{"compound": "Ga2SbP", "space_group": "P-4m2", "method": "hybrid DFT (HSE06)", "electronic dielectric constant": 11.3, "refractive index n": 3.36, "birefringence Δn": 0.040, "below-gap reflectance": 0.294, "electronic part of the polarisability (αel) [Å³ per formula unit]": 17.8}
{"compound": "K2TiSi3O9", "space_group": "R3", "method": "hybrid DFT (HSE06)", "electronic dielectric constant": 2.68, "refractive index n": 1.64, "birefringence Δn": 0.045, "below-gap reflectance": 0.059, "electronic part of the polarisability (αel) [Å³ per formula unit]": 18.5}
{"compound": "KYO2", "space_group": "R-3m", "method": "hybrid DFT (HSE06)", "electronic dielectric constant": 3.19, "refractive index n": 1.79, "birefringence Δn": 0.119, "below-gap reflectance": 0.080, "electronic part of the polarisability (αel) [Å³ per formula unit]": 6.46}
{"compound": "FeNbF6", "space_group": "P-1", "method": "r2SCAN+U and HSE06", "electronic dielectric constant": 2.39, "ionic dielectric constant": 4.02, "refractive index n": 1.55, "birefringence Δn": 0.037, "below-gap reflectance": 0.046, "electronic part of the polarisability (αel) [Å³ per formula unit]": 8.63}
{"compound": "CBTS", "space_group": "C2", "method": "DFT (r2SCAN)", "electronic dielectric constant": 6.50, "ionic dielectric constant": 3.90, "refractive index n": 2.55, "birefringence Δn": 0.533, "below-gap reflectance": 0.191, "electronic part of the polarisability (αel) [Å³ per formula unit]": 29.9, "experiment": "BaCu2SnS4 (trigonal P31): electronic permittivity = 4.8 (film, spectroscopic ellipsometry)"}
{"compound": "Sr3Cr2O8", "space_group": "P1", "method": "r2SCAN+U and HSE06", "electronic dielectric constant": 3.68, "refractive index n": 1.92, "birefringence Δn": 0.015, "below-gap reflectance": 0.099, "electronic part of the polarisability (αel) [Å³ per formula unit]": 20.3, "max. polar LO freq. [cm⁻¹]": 965}
{"compound": "Y2In2SeS3", "space_group": "P3m1", "method": "hybrid DFT (HSE06)", "electronic dielectric constant": 7.52, "refractive index n": 2.74, "birefringence Δn": 0.138, "below-gap reflectance": 0.217, "electronic part of the polarisability (αel) [Å³ per formula unit]": 33.9}
{"compound": "La2MnTiS6", "space_group": "P21/c", "method": "r2SCAN and HSE06", "electronic dielectric constant": 8.46, "ionic dielectric constant": 40.3, "refractive index n": 2.91, "birefringence Δn": 0.107, "below-gap reflectance": 0.238, "electronic part of the polarisability (αel) [Å³ per formula unit]": 36.7}
{"compound": "Sn5O(PO4)6", "space_group": "R-3", "method": "hybrid DFT (HSE06)", "electronic dielectric constant": 2.51, "refractive index n": 1.58, "birefringence Δn": 0.027, "below-gap reflectance": 0.051, "electronic part of the polarisability (αel) [Å³ per formula unit]": 42.8}
{"compound": "Hg(ClO3)(OH)", "space_group": "Pbcm", "method": "hybrid DFT (HSE06)", "electronic dielectric constant": 2.92, "refractive index n": 1.71, "birefringence Δn": 0.176, "below-gap reflectance": 0.068, "electronic part of the polarisability (αel) [Å³ per formula unit]": 8.74}
{"compound": "K4BaSi3O9", "space_group": "Ama2", "method": "DFT (r2SCAN)", "electronic dielectric constant": 2.57, "ionic dielectric constant": 5.69, "refractive index n": 1.60, "birefringence Δn": 0.005, "below-gap reflectance": 0.054, "electronic part of the polarisability (αel) [Å³ per formula unit]": 22.2}
{"compound": "Ag2MgSiS4", "space_group": "I-4", "method": "DFT (r2SCAN)", "electronic dielectric constant": 5.25, "ionic dielectric constant": 2.42, "refractive index n": 2.29, "birefringence Δn": 0.077, "below-gap reflectance": 0.154, "electronic part of the polarisability (αel) [Å³ per formula unit]": 24.2}